Simulation summary

ordered TiTa₀.₅Nb₁.₅N₃ (Cm) by PBE -> unit cell dimension a 13.48 angstrom, unit-cell parameter b 3.079 angstrom, unit cell dimension c 6.192 angstrom, ρ 8.484 g cm⁻³, mean distance to the closest neighbouring atom 2.146 angstrom, lattice parameter β (conventional cell) 103.1 degrees
SnGeSi (Pmm2), uniaxially strained by +1.5% along [001], zero transverse strain by GFN1-xTB (tight binding) -> strain energy E_s 1.704 meV atom⁻¹, uniaxial stress σ (positive in tension) 1.336 GPa
MnCl₂, two-dimensional (2D) nanosheet, constrained to the CoCl₂ lattice by revPBE -> largest local spin magnetic moment μ_spin 4.557 μ_B
orthorhombic LaScO3 (Pnma) by PBE -> volume 14 Å^3/atom [observed: volume 13.31 Å³/atom (diffraction)]
NiCO₃ (R-3c) by LDA -> magnetic moment 0.0 μB per atom
Co3S4 (Fd-3m), +1.5% uniaxial strain along [001], other dimensions held by PBEsol -> mean distance to the closest neighbouring atom 2.141 angstrom, smallest first-neighbour distance of cobalt 2.104 angstrom, longest Co bond length in the first coordination shell 2.240 angstrom
ordered Ge₀.₇₅Sn₀.₂₅ (P-3m1) by SevenNet-l3i5 (machine-learned potential) (remark: without LO-TO splitting) -> maximum zone-center phonon frequency (no LO-TO splitting) 219 1/cm
CeAl₄ (I4/mmm) by LDA -> density of electronic states g(E) within roughly 0.2 eV on either side of the Fermi level 1.530 states/eV per atom, spin polarisation near the Fermi level 44.47 %, largest local spin magnetic moment μ_spin 0.485 μ_B
InGaAlP₃ (P3m1), P3m1 ordering, 0% unlike pairs by PBE -> energy difference ΔE with respect to the P3m1 arrangement having 33% dissimilar-atom pairs -0.703 meV atom⁻¹
AgCu₂Co₂ (R3m) by PET-OMat-S (machine-learned potential) -> wavenumber of the lowest-lying optical phonon at the Brillouin zone centre (negative if imaginary) 54.29 1/cm
Ca₂ScPO₆ (I4/m) by PBEsol -> volume 10 Å^3/atom
Ti₅Te₄ (I4/m), at 8 GPa by PBEsol -> density of electronic states g(E) within roughly 0.2 eV on either side of the Fermi level 0.671 states/eV per atom